DFT results

According to HSE06, Sr2SnTe3 (Imm2) has a calculated least direct gap of 1.22 eV.
According to PBEsol, CK4O5 (P-1, no. 2) has a density of 2.30 g/cm³.
According to HSE06+D3, Ba2BiLaO6 (R-3, no. 148) has a volume of 16.4 Å³ per atom.
Measurements on KLi3O4Pb (P-1) find a volume of 12.34 Å³/atom (diffraction). At the r²SCAN level, KLi3O4Pb (I4/m, no. 87) shows a volume of 12.8 Å³ per atom.
At the r²SCAN+rVV10 level, Th2CS2 (P-3m1) shows a volume of 24.9 Å³ per atom.
At the HSE06 level, BiCs2IO6 (Fm-3m, no. 225) shows a calculated least direct gap of 2.65 eV.
According to r²SCAN, CoFeMnSi6 (Pmm2, no. 25) has a net moment of 0.00 μB per atom.
At the r²SCAN+rVV10 level, wurtzite CdTe (P63mc) shows a net moment of 0.00 μB per atom.